Calculated properties

[SCC-DFTB (tight binding)] R8 Si [R-3, #148], (0001) biaxial strain, ε = +1%: energy difference ΔE with respect to the unstrained lattice = 2.335 meV/atom, mean in-plane stress σ∥ (positive = tensile) = 2.037 GPa
[PBE] hieratite (K2SiF6) (remark: without LO-TO splitting): ω_max(Γ) = 698 cm^-1; vs measured: highest zone-centre phonon = 722 cm⁻¹ (cubic, powder, infrared and INS)
[PBEsol] tetragonal SrLaGaO4 [I4mm, #107], biaxially strained by -1.5% in the (100) plane, cell otherwise fixed: static εr = 26.3; vs measured: unstrained SrLaGaO4 (alloy, I4/mmm): static permittivity = 22 (microwave)
[LDA] orthorhombic ZrTiGe2O8 [Immm, #71] (remark: doubtful: it includes the strain energy of another functional's geometry): formation energy per atom = -2.79 eV per atom